First-principles data

crystal, space group, system, functional, remark, result, measured
Cu₂GeTe₃, "Cm, #8", Cm site ordering, HSE06, doubtful: it includes the strain energy of another functional's geometry, energy relative to the Imm2 order 70.10 meV/atom, -
cubic LaH₂, -, -, MACE-MPA-0 (machine-learned potential), -, volume 15 Å³/atom, volume = 15.17 Å³/atom (diffraction)
D0a MoNi₃, -, -, OFR2, -, density of states within about 0.2 eV of the Fermi level 0.768 states/eV per atom, -
Pb₂S₃, "P2₁/c, #14", pressurized to 2 GPa, SG4, -, theoretical smallest direct gap 1.186 eV, -
Au, Fm-3m, +2.4% uniaxial strain along [110], HSE06, -, density of states within about 0.2 eV of the Fermi level 0.230 states/eV per atom; mean Fermi velocity 16.64 10⁵ m/s, -
Pb₂Sn₂S₃Te, "Pmm2, #25", "uniaxial ε_[100] = -3.6%, ε⊥ = 0", BEEF-vdW, -, "energy relative to the unstrained cell 9.273 meV/atom; uniaxial stress, positive in tension -2.809 GPa", -
Ni5Al6, Immm, -, HSE12s, -, theoretical band gap 0.0 eV, -
TaPt₃, "Pm-3m, #221", -1% biaxial strain parallel to (110), TM, -, theoretical band gap 0.0 eV, -
Pt₄PdNi, "Cmmm, #65", -, EAM (force field), -, volume 15 Å³/atom, -
RbMgIrCl₆, "P312, #149", -, PET-MAD-S 1.6 (machine-learned potential), -, formation energy -1.6 eV/atom, -
Hf3GeSn2, P3m1, -, MACE-MPA-0 (machine-learned potential), -, volume 28 Å³/atom, -
ScAlTa₂O₈, "P2, #3", with the lattice vectors of LuAlTa₂O₈, PBEsol, -, onset of strong absorption (10 per μm) 4.149 eV; reflectance at 589 nm 16.77 %; refractive index at 589 nm 2.387; extinction coefficient at 589 nm 0.000; refractive index at 193 nm 1.804; extinction coefficient at 193 nm 1.303, -
ordered GeSe₀.₂₅Te₀.₇₅, "Cm, #8", sheared by +1.8% between the [010] and [001] axes, HSE06, -, theoretical band gap 0.6 eV, -
scheelite-type BaWO4, I41/a, +2% biaxial strain in the (100) plane, HSE06+BSE, -, binding energy of the lowest direct exciton 2.099 eV; energy of the lowest bright exciton 4.619 eV; refractive index at 589 nm with excitons 1.908, unstrained BaWO4 (I41/a): refractive index = 1.84
In2SnBr4, C2/m, -, PBEsol, -, lowest optical phonon at the zone centre (negative if imaginary) 29.11 cm⁻¹, -
Pb₃SSeTe, "P3m1, #156", -, PBEsol, -, electron effective mass 0.12 m_e, -
ordered Al₀.₅Ga₀.₅Te, "P4/nmm, #129", -1% biaxial strain parallel to (001), r2SCAN, -, strain normal to the (001) plane 0.448 %, -
CaIrNi, Imma, -, HSE06, -, formation energy -0.3 eV/atom, -
Mn₃Cr₃Ge₂, "R32, #155", -, HSE06, -, volume 11 Å³/atom, -
MgAuCl3, R-3, -, vdW-DF-cx, -, theoretical smallest direct gap 2.583 eV, -
Ta₃O₈, "Pmma, #51", "uniaxial ε_[010] = +1.5%, ε⊥ = 0", PBEsol, -, "density of states within about 0.4 eV of the Fermi level 0.439 states/eV per atom; energy relative to the unstrained cell 5.680 meV/atom; uniaxial stress, positive in tension 8.808 GPa", -
AgCdGaTe2Se, Cc, +1.5% biaxial strain in the (100) plane, HSE06, -, longest distance from Cd to its first shell of neighbours 2.911 Å; strain normal to the (100) plane -1.145 %, -
CsOsF₆, "R-3m, #166", "uniaxial ε_[1-100] = +1%, ε⊥ = 0", HSE06, -, mean distance to the nearest neighbour 2.054 Å; shortest distance from Os to its first shell of neighbours 1.892 Å; longest distance from Os to its first shell of neighbours 1.893 Å, -
CaMgPd₂Si₂, "P-3m1, #164", +0.5% [11-20] uniaxial strain, r2SCAN, -, mean transverse strain -0.164 %, -